## NiFe in P$\bar{6}$m2
DFT (PBEsol) results
electronic density of states near the Fermi level (within about 0.4 eV): 1.062 states/eV per atom
spin polarisation near the Fermi level: -31.46 %
maximum local spin moment: 2.368 μB
measured: NiFe (alloy, Fm-3m): ordered moment 2.6 μB (for Fe, neutron diffuse scattering)

## AgPb in P4/nmm, superlattice period 2 + 2
PET-OMat-S (machine-learned potential) results
average volume per atom: 24.6 Å^3/atom

## RuCo4 in C2/m
DFT (PBEsol) results
formation enthalpy: 0.12 eV/atom

## SbGaSe2S, sheet, two layers, parallel, Se over S
PBE+D3(BJ) results
a-axis length: 3.819 Å
average nearest-neighbor distance: 2.625 Å
vertical distance between the top and bottom atoms: 16.20 Å
center-to-center interlayer distance: 9.873 Å